DFT results

formula	space group	system	functional	remark	result	experimental value
B2 ScAl	#221	-	rev-vdW-DF2	-	heat of formation -0.47 eV/atom	-
Zr2Al3	Fdd2	-	r²SCAN+rVV10//rev-vdW-DF2	-	heat of formation -0.58 eV/atom	formation enthalpy -270 kJ/mol (Knudsen effusion)
Ta4N3	I4/mmm	an ordered alloy	r²SCAN	-	heat of formation -1.06 eV/atom	-
cubic NbC	#225	-	r²SCAN+rVV10 on rescaled r²SCAN geometries	-	heat of formation -0.70 eV/atom	formation enthalpy -140 kJ/mol (fcc metal sublattice, 298 K)
monoclinic CuF2	-	-	r²SCAN+rVV10//rev-vdW-DF2	not checked against measurements; open d shells are described poorly without a U	heat of formation -1.87 eV/atom	formation enthalpy -531 kJ/mol (298 K)
anti-CdI2-type Ti2O	#164	-	RPBE//rev-vdW-DF2	not checked against measurements	heat of formation -1.66 eV/atom	-
B13N2	R-3m	-	RPBE//rev-vdW-DF2	not checked against measurements; has imaginary modes	heat of formation (from α-boron and N₂ gas) -0.15 eV/atom	-
WOF4	I4	-	RPBE//rev-vdW-DF2	not checked against measurements; has imaginary modes	heat of formation (from solid W and O₂ gas and F₂ gas) -2.53 eV/atom	-
orthorhombic Ta2P	#58	-	optB88-vdW//rev-vdW-DF2	not checked against measurements	heat of formation (from solid Ta and black phosphorus) -0.70 eV/atom	-
rhombohedral NiF3	#148	-	r²SCAN+rVV10//rev-vdW-DF2	not checked against measurements; open d shells are described poorly without a U	heat of formation -1.99 eV/atom	-
tetragonal Pd8Al21	#88	-	r²SCAN+rVV10//rev-vdW-DF2	counts from a falsely ferromagnetic state of an element	heat of formation -0.55 eV/atom	-
orthorhombic NbI4	#36	-	optB88-vdW//rev-vdW-DF2	not checked against measurements	heat of formation (from solid Nb and I₂ gas) -0.87 eV/atom	-
boron carbide (B13C2)	-	-	optB88-vdW//rev-vdW-DF2	not checked against measurements	heat of formation -0.10 eV/atom	-
monoclinic MoOBr3	#14	-	RPBE//rev-vdW-DF2	not checked against measurements; open d shells are described poorly without a U	heat of formation (from solid Mo and O₂ gas and Br₂ gas) -0.89 eV/atom	-
tetragonal CuAl2	#140	-	r²SCAN	-	heat of formation -0.16 eV/atom	formation enthalpy -9.75 kcal/mol (298 K)
monoclinic VCl4	#14	-	optB88-vdW//rev-vdW-DF2	not checked against measurements; open d shells are described poorly without a U	heat of formation -1.38 eV/atom	-